Computed values

Q: What does PBE+D3(BJ) give for ice VIII (H2O) ((001) in-plane biaxial strain of -1%)?
A: The V/N is 6.1 Å³/atom.
As measured, unstrained H2O (I41/amd) has a volume of 6.20 Å³/atom (diffraction).

Task: estimate the DFT (PBEsol) result for Hf1 O8 V1 Zr2 [I-42m].
Answer: magnetic moment 0.08 μB per atom

Task: estimate the EAM (force field) result for Ni1 Pt1 W2 [Pmmm] ((001)-plane biaxial strain: +1.5%, cell clamped out of plane) (remark: without LO-TO splitting).
Answer: highest optical phonon frequency at Γ 195 cm^-1

Task: estimate the r2SCAN meta-GGA result for a 2D form of In1 Se1.
Answer: calculated VBM–CBM gap 1.76 eV